How well do first-principles methods describe Y3ReO8 (P21/c)?

Volume: expt.: 12.09 Å³/atom (diffraction) | calculated: r2SCAN 12.06 Å³/atom